Q: What does r²SCAN+rVV10 give for HfS2Te2Zr (No. 164) ((0001) biaxial strain, ε = +1%)?
A: The lattice strain Δd/d0 of the (0001) planes is -0.494 %.

Task: estimate the r²SCAN result for ScTiSnN (P-6m2).
Answer: unit-cell parameter a 3.205 Å, lattice parameter c 13.98 Å, density 6.026 g/cm^3 and mean nearest-neighbour distance 2.372 Å

Task: estimate the PBEsol result for L12 GeMn3 (No. 221) ((001) biaxial strain, ε = -1%).
Answer: lowest zone-center optical phonon frequency (negative if imaginary) 185.9 cm⁻¹

Q: What does MACE-MPA-0 (machine-learned potential) give for BaMg3Se4 (No. 194)?
A: The bulk elastic modulus is 53 GPa.

Task: estimate the PET-OMat-S (machine-learned potential) result for AgS2Sc (No. 113).
Answer: heat of formation -1.2 eV/atom

Task: estimate the PBEsol result for ThCr2Si2-type GdIr2Si2 ((001) biaxial strain, ε = +2%).
Answer: density of electronic states g(E) within roughly 0.4 eV on either side of the Fermi level 0.391 states/eV per atom, maximum zone-centre phonon frequency ω_max of the modelled cell 485.4 cm⁻¹, maximum local spin moment 7.012 μB, strain energy Es 15.71 meV atom⁻¹ and mean biaxial stress (tension positive) 7.426 GPa

Q: What does PET-MAD-S 1.6 (machine-learned potential) give for HgMgSe2 (No. 156)?
A: The volume per atom is 28 Å3/atom.

Task: estimate the MACE-MPA-0 (machine-learned potential) result for Ge3SiW2 (No. 5).
Answer: volume per atom 15 Å3/atom

Task: estimate the HSE06 result for AlGaNbTi (No. 47) ((100) biaxial strain, ε = +1%).
Answer: theoretical bandgap 0.0 eV

Task: estimate the r²SCAN+D3(BJ) result for SiSe2 (P-3m1) (on the lattice of SiS2) (remark: without LO-TO splitting).
Answer: maximum zone-center phonon frequency (no LO-TO splitting) 533 cm⁻¹
In the lab, unstrained SiSe2 (bulk chain structure of edge-sharing tetrahedra, Ibam) shows a highest zone-centre phonon of 515 cm⁻¹ (Raman).

Q: What does r²SCAN+SOC give for TiZrGe (I4/mmm)?
A: The density of electronic states g(E) within roughly 0.2 eV on either side of the Fermi level is 0.648 states/eV per atom.

Task: estimate the PET-OMAD-S (machine-learned potential) result for AuPdSn (P4/nmm) (remark: without LO-TO splitting).
Answer: maximum zone-center phonon frequency (no LO-TO splitting) 173 cm⁻¹